DFT (PBEsol) predicts that the (11-20) face of Mn2Fe4Ni (space group No. 166) (3.6 Å film) (remark: doubtful) has a mean distance to the nearest neighbour of 2.359 Å, a distance between the film's outermost nuclei of 2.753 Å and a shortest distance between two atoms of 2.249 Å.

DFT (r2SCAN) predicts that Fe substituting for Mn in Mg3MnO4 (space group Cmmm) (1 in 8) has a substitution energy of 1.35 eV.

DFT (PBEsol) gives the (110) face of Rh5Ni (space group No. 123) (7.5 Å film) a work function of 5.22 eV.

hybrid DFT (HSE06) predicts that the (010) face of CsAu2P (space group No. 63) (7.2 Å film) has an electron affinity of 1.69 eV.

GW (G0W0 from r2SCAN) predicts that the (100) face of Ca2HfO4 (space group No. 55) (5.7 Å film) has a calculated smallest direct gap of 3.652 eV.

hybrid DFT (HSE06) gives a S(i)^{0} center in Zr4AsN2S (space group No. 187) (32-atom cell) a density of states within about 0.4 eV of the Fermi level of 0.330 states/eV per atom.

DFT (PBEsol) gives Mg2VIn3S8 (space group No. 166) a density of states within about 0.4 eV of the Fermi level of 0.267 states/eV per atom, a spin polarisation near the Fermi level of 99.56 % and a largest spin moment on one atom of 1.720 μB.

DFT (PBEsol) predicts that a (110) slab of Pd3Te (about 14 Å thick) has a work function of 4.61 eV.

DFT (PBEsol) gives a (100) slab of Y2IrSi2 (about 13 Å thick (on the ordered crystal's own axes), with Lu for the outermost Y) a work function of 3.65 eV.

DFT (r2SCAN) gives the (100) surface of BaAl2Ge2 (space group I4/mmm) (6.4 Å film) a surface energy of 0.92 J/m².

r2SCAN0+SOC predicts that Pb2SnBr6 (space group No. 12) has a calculated band gap of 3.22 eV.

mBEEF gives the (110) face of Y2CuGa (space group No. 225) (12.3 Å film) a calculated band gap of 0.00 eV.

r2SCAN+rVV10 predicts that a Vac(Co)^{0} center (next to 5 Fe and 3 Ge) in Fe2Co3Ge (space group No. 164) (36-atom cell) (remark: doubtful) has a density of states within about 0.4 eV of the Fermi level of 0.259 states/eV per atom and a spin polarisation near the Fermi level of 11.70 %.

DFT (PBEsol) predicts that the (101) face of MgZrN2 (space group No. 141) (16.0 Å film) has an ionization potential of 4.23 eV.

DFT (PBEsol) predicts that Ca3Cu2O5 (space group Immm) has a volume of 11.9 Å³ per atom.

DFT (PBEsol) gives SrRuAlO6 (space group No. 149) an elastic constant C13 of 60.04 GPa, an elastic constant C33 of 110.8 GPa, an elastic constant C44 of 38.93 GPa, a largest spin moment on one atom of 0.481 μB, a Poisson's ratio (Hill average) of 0.325 and a longitudinal speed of sound in a polycrystal of 5.868 km/s.

As measured, TaB2 (P6/mmm) has a band gap of 0 eV (metallic, no gap). MN12-SX gives hexagonal TaB2 a calculated band gap of 0.00 eV.

As measured, Ca2C3 (monoclinic C2/m) has a bulk modulus of 84 GPa (synchrotron powder XRD on decompression). hybrid DFT (HSE06) predicts that Ca2C3 (space group No. 58) has a bulk modulus of 65 GPa.

DFT (LDA) gives TiNiAl2 (space group No. 63) (remark: doubtful: it includes the strain energy of another functional's geometry) a formation energy of -0.53 eV per atom.

HISS predicts that a Vac(O)^{0} center in a sheet of ZrP2O6F2 (33-atom cell) (remark: doubtful) has an electron affinity of 3.08 eV.

rMS-RPBEl gives the (100) face of TiRhCu2 (space group No. 139) (5.3 Å film) (remark: doubtful: it includes the strain energy of another functional's geometry) a surface energy of 2.29 J/m².

rVV10 predicts that SrCaMg8Ge6 (space group No. 139) (remark: doubtful: it includes the strain energy of another functional's geometry) has a formation energy of -0.33 eV per atom.

DFT (PBEsol) predicts that the (10-11) face of Pt2Sn3 (space group No. 167) (8.3 Å film) (remark: doubtful) has a density of states within about 0.2 eV of the Fermi level of 0.525 states/eV per atom.

hybrid DFT (HSE06) gives NaTlO2 (space group No. 141) a volume of 13.5 Å³ per atom.

PET-OMat-S (machine-learned potential) gives V3Mn2Fe (space group No. 123) a lowest optical phonon at the zone centre (negative if imaginary) of 127.7 cm⁻¹.

DFT (PBEsol) predicts that a Sn(As) center in B4P2AsSb (space group No. 8) (1 in 4) has a substitution energy of 1.72 eV.

DFT (PBEsol) predicts that a neutral Co-on-Si antisite in Sr2RhCoSi2 (space group P-4m2) (24-atom cell) (remark: doubtful) has a net spin moment of the cell of 2.503 μB.

DFT (PBEsol) predicts that a P(S) center (next to 2 Ac, 1 La and 3 Rb) in Rb2AcLaS4 (space group No. 10) (1 in 16) has a net spin moment of the cell of 1 μB and a largest spin moment on one atom of 0.570 μB.

DFT (PBEsol) gives the (11-20) face of Co3Al (space group No. 187) (3.8 Å film) a surface energy of 2.46 J/m².

DFT (LDA) predicts that Ga3Al3N5Sb (space group No. 156) (remark: doubtful: it includes the strain energy of another functional's geometry) has a formation energy of -0.99 eV per atom.

DFT (PBEsol) gives the (11-20) surface of YInSe2 (space group R3m) (8.1 Å film) a surface energy of 0.58 J/m².

DFT (r2SCAN) gives the (100) face of CaPd2In7 (space group No. 139) (4.6 Å film) a surface energy of 0.78 J/m².